Computed values

Q: What does PBEsol give for R8 Ge (R-3)?
A: The volume is 20.6 Å^3/atom.
Experimentally, Ge (Fd-3m) has a volume of 22.63 Å³/atom (diffraction).